DFT results

We ran DFT (r2SCAN) on the point defect Si_Ge^{×} (site 1 of 3) in monoclinic ordered WGe0.75Si1.25 (Cm, #8) (36-atom cell, μ_i = μ_i(pure element)) (remark: doubtful: it includes the strain energy of another functional's geometry) and found that its formation enthalpy is -0.7 eV. We ran DFT-PBEsol on a (10-10) film of SnCu (about 7 Å thick) and found that its a is 4.120 Å, its b-axis length is 4.981 Å, its ⟨d_NN⟩ is 2.541 Å and its z_max − z_min of the atomic positions is 5.459 Å. We ran DFT-PBEsol on rhombohedral CSi7 (R3m, #160) and found that its theoretical energy band gap is 0.0 eV. When orthorhombic ordered Si0.5Ge0.5 (Pmma, #51) is calculated with DFT-PBE, the theoretical widest band gap in the vicinity of the Fermi level is 0.367 eV and the theoretical HOMO-LUMO gap is 0.367 eV. When Si0.5Ge0.5 (alloy, amorphous) is measured, the optical gap is 1.45 eV (film, hydrogenated a-Si,Ge:H, about 50 at.% Ge, glow discharge, Tauc plot). We ran HSEsol on the point defect Cl_O (next to 2 Ta) in orthorhombic TaScBa2O6 (Amm2, #38) (substituted fraction x = 1/18) and found that its theoretical widest band gap in the vicinity of the Fermi level is 2.549 eV and its theoretical HOMO-LUMO gap is 0.000 eV. Experiment gives undoped TaScBa2O6 (Fm-3m) a band gap of 4.66 eV (powder, diffuse reflectance). When a vanadium substitutional on titanium in tetragonal TiZr2HfO8 (I-4, #82) (substituted fraction x = 1/4) is calculated with DFT (r2SCAN), the a is 5.025 Å, the unit cell dimension c is 10.45 Å, the average distance from the dopant site to its 4 nearest neighbors is 1.826 Å and the relative change in mean atomic volume is -0.010 %. We ran DFT-PBEsol on the point defect As_S (site 3 of 3) in triclinic Pb3S2Se (P-1, #2) (substituted fraction x = 1/12) (remark: doubtful) and found that its substitutional energy is 1.5 eV. When the (110) bcc molybdenum surface (slab thickness = 8.9 Å) is calculated with CHGNet 0.3.0 (machine-learned potential), the γ_surf is 1.9 J/m2. In the lab, Mo (bcc, Im-3m) shows a mean surface energy of 2.2 J/m². We ran DFT-PBE on the (11-20) rhombohedral Al4GaPSb4 surface (R3m, #160) (slab thickness = 6.4 Å) (remark: doubtful: it includes the strain energy of another functional's geometry) and found that its γ_surf is 0.6 J/m2. When monoclinic Sc5YN6 (C2/m, #12) is calculated with PET-OMAD-S (machine-learned potential), the volume per atom is 12 A^3/atom. When cubic magnesium plumbide (Mg2Pb) (Fm-3m, #225) is calculated with MACE-MPA-0 (machine-learned potential), the volume per atom is 28 A^3/atom. Experiment gives it a volume of 26.38 Å³/atom (293 K, diffraction). We ran DFT-PBE on monoclinic GaInPAs (Cm, #8) and found that its theoretical HOMO-LUMO gap is 0.087 eV.